DFT results

Compound, Space group, System, Method, Remark, Result, expt.
HfPd2Te3Se3, "P3m1, No. 156", -, WC, -, density of states within about 0.2 eV of the Fermi energy 0.386 states/eV per atom, -
NiAg4Al5, "P3m1, No. 156", -, r2SCAN+rVV10, -, density of states within about 0.2 eV of the Fermi energy 0.342 states/eV per atom, -
Ga2Sn4BiAs, Aem2, +1.2% biaxial strain in the (001) plane, PET-OMat-S (machine-learned potential), -, volume per atom 33.2 Å^3/atom, -
ordered Zn0.2Cd0.2Hg0.6S0.4Te0.6, "Pm, No. 6", -, DFT-r2SCAN, -, lattice constant a 7.626 Å; b lattice parameter 4.384 Å; length of lattice vector c 18.15 Å; ρ_calc 6.785 g/cm³; average distance from each atom to its closest neighbor 2.615 Å; β (conventional cell) 98.32 °, -
TiCr2AlC2, "P63/mmc, No. 194", at 5 GPa, DFT-PBEsol, -, relative volume change -2.785 %, -
PtNi2Pb4, R-3m, on the lattice of PtNi2Sn4, DFT-PBEsol, -, theoretical energy band gap 0.00 eV, -
AgSnTlS3, "Cmcm, No. 63", -, MS-B86bl, -, strong-absorption edge at α = 10 × 10⁴ cm⁻¹ 1.582 eV; R at 589 nm 37.95 %; real part of the complex refractive index at 589 nm 4.097; imaginary part of the refractive index at 589 nm 0.658; real part of the complex refractive index at 193 nm 1.523; imaginary part of the refractive index at 193 nm 1.574, -
C10H10F6IN2P, "C2/m, No. 12", -1% biaxial strain in the (100) plane, r2SCAN+D3(BJ), -, volume per atom 11.6 Å^3/atom, "unstrained C10H10F6IN2P (C2/m): volume = 12.51 Å³/atom (240 K, diffraction)"
C14H8S6, "P21/c, No. 14", at 4 GPa, r2SCAN+D3(BJ), -, direction-averaged hole mass mh (harmonic mean) 1.666 m_0, -
In3GaAl2As6, "Cm, No. 8", "+2.4% biaxial strain in the (001) plane, other dimensions held", DFT-r2SCAN, -, electron band mass 0.04 m_0, -
Heusler Ni2CuSn, -, +3% shear strain between [110] and [001], HSEsol, -, density of states within about 0.2 eV of the Fermi energy 0.356 states/eV per atom; mean magnitude of the group velocity on the Fermi surface 9.258 10⁵ m/s; E_strain 3.782 meV/atom; τ 3.218 GPa, -
In2O, "Imma, No. 74", -, DFT-r2SCAN, -, E_form -0.59 eV atom⁻¹, -
Zr8Ru3Zn, P4/mmm, -, MACE-MPA-0 (machine-learned potential), without LO-TO splitting, highest optical phonon frequency at Γ 208 cm^-1, -
CuV4AlTe8, "P-42m, No. 111", -, PET-OMat-S (machine-learned potential), -, elastic modulus C44 6.83 GPa; Voigt-Reuss-Hill Poisson ratio ν_VRH 0.372; polycrystalline longitudinal elastic wave velocity vl 2.479 km s⁻¹; transverse elastic wave velocity in the polycrystal 1.119 km s⁻¹; θD from the mean sound velocity 119.4 K, -
SiH8, "I-4m2, No. 119", at 2 GPa, GLLB-SC, doubtful, electron band mass 1.24 m_0, -
LaAuGa6, P4/mmm, +3% biaxial strain in the (001) plane, PET-OMAD-S (machine-learned potential), -, E_strain 10.12 meV/atom; mean biaxial stress (tension positive) 2.739 GPa, -
BaLaPSe, R3m, on the lattice of SrLaPSe, PBEsol+D3(BJ), -, electron band mass 0.30 m_0, -
MnTeS2, "R-3m, No. 166", -2% biaxial strain in the (0001) plane, PBEsol+SOC, -, net magnetic moment μ 0.50 μB/atom, -
Ti2TaMoS8, "Pmm2, No. 25", -, rev-vdW-DF2, -, density of states within about 0.4 eV of the Fermi energy 0.477 states/eV per atom, -
Ir2NiCu5, "C2/m, No. 12", on the lattice of Co2NiCu5, DFT-PBEsol, -, density of states within about 0.2 eV of the Fermi energy 0.663 states/eV per atom; maximum local spin moment 0.000 μB, -
MoRuCoAl, "Pmmm, No. 47", on the lattice of TaRuCoAl, HSEsol, -, density of states within about 0.2 eV of the Fermi energy 0.254 states/eV per atom; DOS spin polarization near EF 44.94 %; maximum local spin moment 1.802 μB, -
Fe5Ni6Ga, C2/m, -, DFT-r2SCAN, -, volume per atom 11.3 Å^3/atom, -
TiFe4In, "F-43m, No. 216", +1.6% biaxial strain in the (111) plane, DFT (LDA), doubtful, "density of states within about 0.2 eV of the Fermi energy 0.775 states/eV per atom; DOS spin polarization near EF -6.23 %; maximum local spin moment 1.613 μB; E_MCA (positive: easy axis, negative: easy plane) -0.001 meV/atom; magnetocrystalline anisotropy energy per unit volume (positive values favor an easy axis) -0.010 MJ/m³; orbital magnetic moment μL of the most magnetic species 0.044 μB", -
GaP, Pa-3, -, PET-OMAD-S (machine-learned potential), -, volume per atom 18.4 Å^3/atom, GaP (F-43m): volume = 20.24 Å³/atom (diffraction)